Crystal; Symmetry; Method; Remark; Result; lab value
tetragonal La₃Ce₄O₁₀Te₂; I4mm; PBE; -; "largest atom-resolved magnetic moment 0.39 μB; magnetic polarization J 0.03 T; abs(P(EF)) 99 %; energy of the lowest non-ferromagnetic order relative to the ferromagnetic state 0.0 meV per magnetic atom"; -
monoclinic SrLu₂HfO₆; P2₁; r²SCAN; -; "mass density 8.73 g/cm^3; decomposition energy ΔEd (compound minus competing phases) 110 meV per atom; E_coh 7.03 eV atom⁻¹"; -
cubic Sr₂Ge; Fm3̄m; PBE; -; formation energy -0.52 eV atom⁻¹; -
monoclinic RbAlTiO₄; P2₁/m; r²SCAN+rVV10; -; "shear modulus 43.3 GPa; elastic modulus 113 GPa"; -
orthorhombic Y₂Th₄Ni₂Zn; Immm; r²SCAN+rVV10; -; V/N 25.3 Å3/atom; -
trigonal Ba₃MgNb₂O₉; P3̄m1; PBE; -; "mass density 6.06 g/cm^3; decomposition energy ΔEd (compound minus competing phases) -36 meV per atom; E_coh 6.21 eV atom⁻¹"; density 6.211 g/cm³ (perovskite, theoretical density from lattice constants)
trigonal Na₂NiC₂; P3̄m1; r²SCAN; -; "mass density 2.56 g/cm^3; decomposition energy ΔEd (compound minus competing phases) 75 meV per atom; E_coh 4.33 eV atom⁻¹"; -
hexagonal AgRuF₇; P6₃mc; r²SCAN+rVV10; -; V/N 16.4 Å3/atom; AgRuF7 (P21/c): volume 14.41 Å³/atom (diffraction)
orthorhombic La₃Cu₄Sn₄; Immm; r²SCAN; -; net magnetic moment μ 0.00 Bohr magnetons per atom; -
monoclinic MnFeNiPt₂; Cm; r²SCAN; -; "mass density 13.58 g/cm^3; decomposition energy ΔEd (compound minus competing phases) 146 meV per atom; E_coh 5.10 eV atom⁻¹; density of states at the Fermi level 0.53 per eV per atom"; -
LiMg2Ge; Fm-3m; r²SCAN; -; "mass density 2.86 g/cm^3; decomposition energy ΔEd (compound minus competing phases) 196 meV per atom; E_coh 2.35 eV atom⁻¹; density of states at the Fermi level 0.49 per eV per atom"; -
monoclinic Sr₂Pm₄H₂O₇; C2/m; HSE06; 4f levels left out; theoretical lowest direct bandgap 4.41 eV; -